{"formula": "Hf3O4Si", "sg": "Imm2", "xc": "PET-OMat-S (machine-learned potential)", "mean atomic volume [A^3/atom]": 12.7}
{"formula": "NiAs-type AlAs", "sg": "P63/mmc", "xc": "DFT-r2SCAN", "lowest optical phonon frequency at Γ (imaginary shown as negative) [cm^-1]": 163.1}
{"formula": "naquite (FeSi)", "xc": "SevenNet-0 (machine-learned potential)", "mean atomic volume [A^3/atom]": 11.0}
{"formula": "Ta5TiC6", "sg": "C2/m", "case": "-1.5% biaxial strain in the (001) plane", "xc": "DFT-r2SCAN", "lattice constant a [Å]": 16.09, "length of lattice vector b [Å]": 3.102, "lattice parameter c [Å]": 5.484, "ρ_calc [g/cm3]": 13.15, "mean nearest-neighbor separation [Å]": 2.197, "shortest Ti nearest-neighbour distance [Å]": 2.190}
{"formula": "hafnium vanadium oxide (HfVO4)", "sg": "Pmmn", "case": "at 8 GPa", "xc": "LDA+U", "magnetization M [μB/atom]": 0.17}
{"formula": "magnesium aluminum tin oxide (MgAl2SnO6)", "sg": "R32", "case": "at 4 GPa", "xc": "DFT-r2SCAN", "directionally averaged hole effective mass (harmonic mean) [m_e]": 0.759}
{"formula": "TiSiN2O", "sg": "P21", "case": "+4.5% biaxial strain in the (001) plane", "xc": "DFT-HSE06", "theoretical E_gap [eV]": 3.52}
{"formula": "ordered Hf0.5Ti0.5SSe", "case": "ultrathin sheet, biaxially strained in plane by -1.6%", "xc": "DFT-PBEsol", "E_vac − EF [eV]": 5.43}
{"formula": "ZrHfO4", "sg": "P4/mmm", "case": "on the lattice of ZrTiO4", "xc": "DFT-PBEsol", "theoretical Eg (direct) [eV]": 3.505}
{"formula": "cesium tin iodide (Cs2SnI6)", "sg": "Fm-3m", "case": "-1.5% axial strain in the [111] direction", "xc": "DFT-PBE", "mean atomic volume [A^3/atom]": 48.2, "experimental value": "unstrained Cs2SnI6 (Fm-3m): volume = 43.67 Å³/atom (293 K, diffraction)"}
{"formula": "hexagonal Ni2P", "case": "-2.4% axial strain in the [0001] direction", "xc": "DFT-PBE", "average DOS within approximately ±0.2 eV of the Fermi level [states/eV per atom]": 0.626, "uniaxial stress (tension positive) [GPa]": -2.883}
{"formula": "YInGa2O6", "sg": "P-3m1", "case": "+3% biaxial strain in the (0001) plane, other dimensions held", "xc": "HSE06@PBE", "theoretical E_gap [eV]": 3.01}
{"formula": "ordered GaP0.5As0.25Sb0.25", "sg": "Cm", "xc": "GFN1-xTB (tight binding)", "remark": "without LO-TO splitting", "highest-frequency Γ mode without LO–TO splitting [cm^-1]": 318}
{"formula": "copper gallium nitride (Cu3GaN)", "sg": "Pm-3m", "xc": "DFT-PBE", "theoretical E_gap [eV]": 0.00}
{"formula": "cinnabar-type HgSe", "xc": "PET-OMat-S (machine-learned potential)", "G_VRH [GPa]": 8.48, "E_Hill [GPa]": 20.61, "C11 [GPa]": 20.17, "C12 [GPa]": 4.58, "C13 [GPa]": 7.71, "C33 [GPa]": 32.31, "experimental value": "HgSe (F-43m): shear modulus = 14.8 GPa (isotropic average of measured elastic constants)"}
{"formula": "scandium indium aluminum nitride (Sc4In2AlN7)", "sg": "R3m", "xc": "PET-OMat-S (machine-learned potential)", "mean atomic volume [A^3/atom]": 11.5}
{"formula": "ordered In0.5Ga0.5As", "sg": "Cm", "case": "ε_biax = -1% in the (001) plane", "xc": "DFT-PBEsol", "maximum distance from In to its first-shell neighbors [Å]": 2.651, "(001) out-of-plane strain [%]": 0.630}
{"formula": "scandium tantalum oxide (ScTaO4)", "sg": "P-4m2", "xc": "DFT (LDA)", "lattice constant a [Å]": 3.462, "lattice parameter c [Å]": 5.078, "ρ_calc [g/cm3]": 7.908, "mean nearest-neighbor separation [Å]": 2.008}
{"formula": "chromium aluminum boride (CrAlB3)", "sg": "Cm", "case": "ε_biax = -3% in the (001) plane", "xc": "PW91", "remark": "doubtful", "average DOS within approximately ±0.2 eV of the Fermi level [states/eV per atom]": 0.176}
{"formula": "rhombohedral Sb", "xc": "LDA (VWN)", "remark": "doubtful: the k-mesh, or the interpolation on it, may be too coarse", "average DOS within approximately ±0.2 eV of the Fermi level [states/eV per atom]": 0.068}
{"formula": "AsSiTa", "sg": "P4/nmm", "xc": "PET-OMAD-S (machine-learned potential)", "mean atomic volume [A^3/atom]": 15.8, "experimental value": "volume = 16.03 Å³/atom (diffraction)"}
{"formula": "ordered SnPbSe1.5Te0.5", "sg": "Pmmm", "xc": "DFT (LDA)", "remark": "doubtful: it includes the strain energy of another functional's geometry", "ΔHf [eV/atom]": -0.36}
{"formula": "Ti2TaWCo8 intermetallic", "sg": "R3m", "xc": "EAM (force field)", "C44 [GPa]": 66.93}
{"formula": "barium scandium tantalum oxide (Ba2ScTaO6)", "sg": "P4/mmm", "case": "P4/mmm-ordered, unlike-pair fraction 33%", "xc": "DFT-PBEsol", "mean atomic volume [A^3/atom]": 13.8}
{"formula": "lanthanum manganese aluminum oxide (La2MnAlO6)", "sg": "P4/mmm", "xc": "DFT (LDA)", "lattice constant a [Å]": 3.756, "lattice parameter c [Å]": 7.532, "ρ_calc [g/cm3]": 7.123, "mean nearest-neighbor separation [Å]": 2.028}
{"formula": "tungsten chromium silicide (WCrSi4)", "sg": "Cmmm", "case": "ε_biax = -0.8% in the (001) plane", "xc": "DFT (LDA)", "theoretical E_gap [eV]": 0.00}
{"formula": "CrCoAs2", "sg": "Pmc21", "xc": "MACE-MPA-0 (machine-learned potential)", "remark": "without LO-TO splitting", "highest-frequency Γ mode without LO–TO splitting [cm^-1]": 234}
{"formula": "ordered W0.5Mo0.5S0.5Se1.5", "sg": "P3m1", "case": "ε_biax = +3% in the (0001) plane", "xc": "GFN1-xTB (tight binding)", "mean atomic volume [A^3/atom]": 19.7}
{"formula": "tantalum tungsten molybdenum nitride (TaWMoN3)", "sg": "P-6", "xc": "DFT-PBEsol", "ΔHf [eV/atom]": -0.58}
{"formula": "AlTaSe2Te2", "case": "sheet, +1.5% uniaxial strain along a shortest lattice vector", "xc": "DFT-PBE", "uniaxial stress (tension positive) [N/m]": 0.817}
{"formula": "ordered PdGe0.25Si0.75", "sg": "R3", "xc": "DFT-PBEsol", "mean atomic volume [A^3/atom]": 14.4}
{"formula": "Al2PSb", "sg": "P3m1", "case": "on the lattice of Ga2PSb", "xc": "DFT-r2SCAN", "theoretical Eg (direct) [eV]": 0.743}